Compound	Symmetry	Case	Functional	Remark	Result	measured
ZnCdGa4O8	C2/m	+3.6% shear strain between [001] and [010]	r²SCAN+D3(BJ)-ATM	-	theoretical minimum direct energy gap 1.598 eV	-
In2Ti2O7	C2/m	-1% biaxial strain in the (001) plane	optB88-vdW	-	theoretical minimum direct energy gap 3.002 eV	-
Be3CdZn3S7	R3m	-	DFT (PBEsol)	-	theoretical minimum direct energy gap 1.872 eV	-
Na2SrAsF	P4/mmm	-	r²SCANh	-	theoretical minimum direct energy gap 1.613 eV	-
Mg3Zn4Te7	R3m	-	r²SCANh+SOC	-	theoretical minimum direct energy gap 2.144 eV	-
Cd3ZnTe4	P3m1	-	GW (G0W0@HSE06)	-	theoretical minimum direct energy gap 1.901 eV	-
NiAs-type magnesium telluride	P63/mmc	+4.5% shear strain between [1-100] and [11-20]	DSH	-	theoretical minimum direct energy gap 2.891 eV	unstrained MgTe (F-43m): band gap = 3.6 eV
MgZn4SeTe4	R3m	-	DD-RSH-CAM	-	theoretical minimum direct energy gap 2.112 eV	-
caesium hexabromoniobate(V)	R-3m	on the lattice of CsNbCl6	DD-r²SCANH	-	theoretical minimum direct energy gap 2.563 eV	-
Ca2PtSe	R-3m	-	HSE12s	-	theoretical minimum direct energy gap 1.429 eV	-
Sr3SbBr3	Pm-3m	on the lattice of Sr3AsBr3	BLYP	-	theoretical minimum direct energy gap 1.379 eV	-
Ca4AsP11	P1	-1% biaxial strain in the (100) plane	GW (G0W0@PBE)	-	theoretical minimum direct energy gap 1.970 eV	-
Mg3Zn4Se7	R3m	-	DFT-LDA	-	theoretical minimum direct energy gap 1.269 eV	-
NaLiCdTiO4	I-4	+3% biaxial strain in the (001) plane, other dimensions held	M08-SO	-	theoretical minimum direct energy gap 7.616 eV	-
Ca2HgP2	I4/mmm	-	BLYP	-	theoretical minimum direct energy gap 0.951 eV	-
LiC2O2	C2/m	+2% biaxial strain in the (010) plane	DFT-LDA	-	theoretical minimum direct energy gap 2.531 eV	-
NaBeAs	P63/mmc	on the lattice of NaBeSb	HSE06 hybrid DFT	-	theoretical minimum direct energy gap 1.800 eV	-
KNaYScTe4	P2/m	-	r²SCAN+D3(BJ)	-	theoretical minimum direct energy gap 1.225 eV	-
h-boron nitride	P63/mmc	+1.2% shear strain between [11-20] and [0001]	GW (G0W0@r²SCAN)	-	theoretical minimum direct energy gap 6.552 eV	BN (hexagonal (layered), P63/mmc): smallest direct gap = 6.42 eV (film, 300 K, photocurrent excitation spectroscopy)
Mg2STe	I-42d	-	GW (G0W0@r²SCAN)	-	theoretical minimum direct energy gap 4.136 eV	-
InGa3Al4N8	R3m	-	HISS	-	theoretical minimum direct energy gap 3.392 eV	-
KICl2	P63/mmc	-	revM11	-	theoretical minimum direct energy gap 8.284 eV	-
Ca2AlTaO6	R-3	-	HSE06 hybrid DFT	-	theoretical minimum direct energy gap 5.928 eV	-
B3 beryllium sulphide	-	-2% biaxial strain in the (111) plane	WC	-	theoretical minimum direct energy gap 5.128 eV	-
Al2BP3	P3m1	-1.5% biaxial strain in the (0001) plane	HSE06 hybrid DFT	-	theoretical minimum direct energy gap 2.270 eV	-
Hf2SnS3Se3	P3m1	-1.5% biaxial strain in the (0001) plane	HSE06+D3(BJ)	-	theoretical minimum direct energy gap 1.928 eV; strain energy Es 5.668 meV/atom; average in-plane stress (tensile positive) -2.692 GPa	-
AgHgPO4	Pc	-	DFT (PBEsol)	doubtful: two programs disagree under PBEsol	theoretical minimum direct energy gap 1.257 eV	-
6H-carborundum	-	+2.4% biaxial strain in the (0001) plane, other dimensions held	DD-PBE0	-	theoretical minimum direct energy gap 4.052 eV	unstrained SiC (cubic, F-43m): smallest direct gap = 6.0 eV (300 K)
BaLuO6Br	P312	-	vdW-DF2	-	theoretical minimum direct energy gap 0.388 eV	-
Cu4In3GaO8	P-3m1	-	PBE0-1/3	-	theoretical minimum direct energy gap 4.399 eV	-
selenium monosulfide	P1	-1.5% biaxial strain in the (010) plane	HSE06+D3	-	theoretical minimum direct energy gap 3.029 eV; strain energy Es 2.395 meV/atom; average in-plane stress (tensile positive) -0.834 GPa	-
Rb2KTlCl4	P2/m	on the lattice of Rb2KTlBr4	HSE06 hybrid DFT	-	theoretical minimum direct energy gap 5.155 eV	-